Formula & Space group & Case & Method & Remark & Highest optical phonon frequency at Γ [cm-1] & experiment \\
\hline
Zn2Co & No. 164 & - & DFT-r2SCAN & without LO-TO splitting & 247 & - \\
TiTa2N3 & No. 190 & - & PET-OMat-S (machine-learned potential) & without LO-TO splitting & 690 & - \\
Sc2S & No. 129 & (100) biaxial strain, ε∥ = +1.5%, ε⊥ = 0 & DFT-HSE06 & without LO-TO splitting & 338 & - \\
In2CuLaSi & No. 44 & - & DFT-PBEsol & without LO-TO splitting & 313 & - \\
ZnAg2SiTe4 & No. 121 & - & SevenNet-l3i5 (machine-learned potential) & without LO-TO splitting & 318 & - \\
γ-Ni2SiO4 & - & -0.8% (110) biaxial strain & SevenNet-0 (machine-learned potential) & without LO-TO splitting & 788 & unstrained Ni2SiO4 (Fd-3m): highest zone-centre phonon = 848 cm⁻¹ (Raman) \\
AlCuNiZr & No. 216 & +0.75% (001) biaxial strain & DFT-HSE06 & without LO-TO splitting & 279 & - \\
CaSiF6 & No. 225 & - & DFT-r2SCAN & without LO-TO splitting & 717 & - \\
Bi2GaInS2 & No. 8 & +1.12% shear, axes [001] and [010] & HSE06+D3(BJ) & without LO-TO splitting & 298 & - \\
Sr2ZnO2Br2 & C2/m & +0.5% biaxial strain in the (100) plane & DFT-PBEsol & without LO-TO splitting & 689 & - \\
Ti2ZrHfN4 & No. 47 & - & PET-MAD-S 1.6 (machine-learned potential) & without LO-TO splitting & 587 & - \\
GaZnTiAl & No. 47 & - & HSEsol & without LO-TO splitting & 352 & - \\